Calculated properties

HISS run on VSi₂ (vanadium silicide) in #180, at the lattice parameters of HfSi₂ finished: density of states within about 0.2 eV of the Fermi level = 0.403 states/eV per atom
HISS run on intermetallic TaHfWMo in #216 finished: density of states within about 0.2 eV of the Fermi level = 0.962 states/eV per atom, mean Fermi velocity = 6.310 10⁵ m/s
AM05+SOC run on Mg2Pd3Sb in P-3m1, +1.2% biaxial strain in the (0001) plane finished: density of states within about 0.2 eV of the Fermi level = 0.353 states/eV per atom
HSE06 run on GeSb2Se2Te2 in R-3m, +1% biaxial strain in the (10-10) plane finished: density of states within about 0.2 eV of the Fermi level = 0.035 states/eV per atom, energy relative to the unstrained cell = 1.121 meV/atom, mean in-plane stress, positive in tension = 0.728 GPa
HSE06 run on intermetallic MgTiAuAg in #216 finished: density of states within about 0.2 eV of the Fermi level = 0.421 states/eV per atom, mean Fermi velocity = 5.414 10⁵ m/s
r2SCAN run on CuMnAs (copper manganese arsenide) in #129 (remark: not the ground state; doubtful: it relaxed to a cell whose proportions differ from the given one's by over 8%) finished: density of states within about 0.2 eV of the Fermi level = 0.364 states/eV per atom, spin polarisation near the Fermi level = -16.05 %, largest spin moment on one atom = 4.196 μB [lab value: CuMnAs (tetragonal Cu2Sb type, P4/nmm): ordered moment = 3.6 μB (film, for Mn, 300 K, neutron diffraction)]
v2-sregTM run on TaSnSe₂ (tantalum tin selenide) in #187, uniaxial strain ε = -1.5% along [1-100] finished: density of states within about 0.2 eV of the Fermi level = 0.402 states/eV per atom, mean Fermi velocity = 5.269 10⁵ m/s
r2SCAN run on LuPtGe₃ (lutetium platinum germanide) in #107, at the lattice parameters of LaPtGe₃ finished: density of states within about 0.2 eV of the Fermi level = 0.267 states/eV per atom, Drude plasma energy (mean over directions) = 4.837 eV, Drude plasma energy (in the basal plane) = 5.542 eV, Drude plasma energy (along c) = 2.961 eV, resistivity times mean free path, ρλ (mean over directions) = 18.61 10⁻¹⁶ Ω m², resistivity times mean free path, ρλ (in the basal plane) = 14.48 10⁻¹⁶ Ω m²
WC run on Heusler AlNi₂Ta, ε_biax = +0.5% in the (001) plane finished: density of states within about 0.2 eV of the Fermi level = 0.586 states/eV per atom, mean Fermi velocity = 3.609 10⁵ m/s
WC run on HgGeSb₂ in #166 finished: density of states within about 0.2 eV of the Fermi level = 0.521 states/eV per atom, mean Fermi velocity = 9.743 10⁵ m/s
PBEsol run on WHfVO6 in P2 finished: density of states within about 0.2 eV of the Fermi level = 0.254 states/eV per atom, spin polarisation near the Fermi level = 14.96 %, largest spin moment on one atom = 0.992 μB
PBEsol+D3 run on ordered Sn₀.₂₅Ge₀.₇₅ in #160, +1% (0001) biaxial strain, out-of-plane dimension fixed finished: density of states within about 0.2 eV of the Fermi level = 0.072 states/eV per atom
LDA run on Zr₂SSeTe₂ in #156, uniaxial strain ε = -0.8% along [11-20] finished: density of states within about 0.2 eV of the Fermi level = 0.432 states/eV per atom
r²SCAN+rVV10 run on OsPdAs (osmium palladium arsenide) in #216 finished: density of states within about 0.2 eV of the Fermi level = 0.394 states/eV per atom, mean Fermi velocity = 7.830 10⁵ m/s
r2SCAN run on TiVGe (titanium vanadium germanide) in #129, [001], [110] shear strain component = +3.6% finished: density of states within about 0.2 eV of the Fermi level = 0.534 states/eV per atom, Drude plasma energy (mean over directions) = 3.796 eV, resistivity times mean free path, ρλ (mean over directions) = 13.80 10⁻¹⁶ Ω m², energy relative to the unstrained cell = 5.652 meV/atom, shear stress = 3.361 GPa
r2SCAN run on WTaGeSi₃ in #99 finished: density of states within about 0.2 eV of the Fermi level = 0.210 states/eV per atom, Drude plasma energy (mean over directions) = 3.958 eV, Drude plasma energy (in the basal plane) = 4.563 eV, Drude plasma energy (along c) = 2.312 eV, resistivity times mean free path, ρλ (mean over directions) = 22.05 10⁻¹⁶ Ω m², resistivity times mean free path, ρλ (in the basal plane) = 16.77 10⁻¹⁶ Ω m²
HSE06+D3(BJ) run on AlTe in Fm-3m finished: density of states within about 0.2 eV of the Fermi level = 0.386 states/eV per atom, mean Fermi velocity = 11.13 10⁵ m/s
vdW-DF3-opt1 run on MoN in P63/mmc, +1% uniaxial strain along [0001] finished: density of states within about 0.2 eV of the Fermi level = 0.384 states/eV per atom, energy relative to the unstrained cell = 1.961 meV/atom, uniaxial stress, positive in tension = 6.606 GPa
PBEsol run on CaCoF₆ (calcium cobalt fluoride) in #166, at the lattice parameters of BaCoF₆ finished: density of states within about 0.2 eV of the Fermi level = 0.791 states/eV per atom, spin polarisation near the Fermi level = -99.98 %, largest spin moment on one atom = 0.748 μB
r2SCAN run on intermetallic Al₂RuGa₃ in #166, at the lattice parameters of Mg₂RuGa₃ finished: density of states within about 0.2 eV of the Fermi level = 0.495 states/eV per atom, Drude plasma energy (mean over directions) = 4.922 eV, Drude plasma energy (in the basal plane) = 5.407 eV, Drude plasma energy (along c) = 3.770 eV, resistivity times mean free path, ρλ (mean over directions) = 11.69 10⁻¹⁶ Ω m², resistivity times mean free path, ρλ (in the basal plane) = 9.949 10⁻¹⁶ Ω m²
AM05 run on intermetallic BaMgAl in #139 finished: density of states within about 0.2 eV of the Fermi level = 0.689 states/eV per atom
HISS+SOC run on MoIrGe (molybdenum iridium germanide) in #216, at the lattice parameters of TiIrGe finished: density of states within about 0.2 eV of the Fermi level = 0.645 states/eV per atom, mean Fermi velocity = 3.921 10⁵ m/s
r²SCAN+D3(BJ)-ATM run on intermetallic VMo in #65 finished: density of states within about 0.2 eV of the Fermi level = 0.856 states/eV per atom, mean Fermi velocity = 5.252 10⁵ m/s, Drude plasma energy (mean over directions) = 7.435 eV, resistivity times mean free path, ρλ (mean over directions) = 5.957 10⁻¹⁶ Ω m²
HISS run on Sc₄Sb₃Se in #65 finished: density of states within about 0.2 eV of the Fermi level = 0.241 states/eV per atom, shear modulus (Hill average) = 49.21 GPa, Young's modulus (Hill average) = 121.7 GPa, Poisson's ratio (Hill average) = 0.236, longitudinal speed of sound in a polycrystal = 5.134 km/s, transverse speed of sound in a polycrystal = 3.017 km/s
PBEsol run on Sr2CuZnO4 in P4/mmm finished: density of states within about 0.2 eV of the Fermi level = 0.084 states/eV per atom
LDA run on Cu₃AlS₄ (copper aluminum sulfide) in #121, uniaxial strain ε = +0.75% along [001] finished: density of states within about 0.2 eV of the Fermi level = 0.682 states/eV per atom
WC run on intermetallic VRu₂ in #71, at the lattice parameters of VNi₂ finished: density of states within about 0.2 eV of the Fermi level = 1.105 states/eV per atom, mean Fermi velocity = 4.315 10⁵ m/s
LAK run on BaPd₂P₂ (barium palladium phosphide) in #123 finished: density of states within about 0.2 eV of the Fermi level = 0.198 states/eV per atom
r2SCAN run on intermetallic TaMo₈ in #139, under 3 GPa finished: density of states within about 0.2 eV of the Fermi level = 0.482 states/eV per atom
LDA run on B2 RhMn finished: density of states within about 0.2 eV of the Fermi level = 0.767 states/eV per atom, mean Fermi velocity = 4.378 10⁵ m/s, spin polarisation near the Fermi level = 66.63 %, largest spin moment on one atom = 3.161 μB [lab value: RhMn (tetragonal CuAu (L1_0) type, P4/mmm): ordered moment = 2.3 μB (for Mn, 77 K, neutron diffraction)]
HSE06 run on AgCu₆Ge (silver copper germanide) in #187 finished: density of states within about 0.2 eV of the Fermi level = 0.231 states/eV per atom
LAK run on intermetallic HfIrAl in #216 finished: density of states within about 0.2 eV of the Fermi level = 1.632 states/eV per atom, mean Fermi velocity = 2.079 10⁵ m/s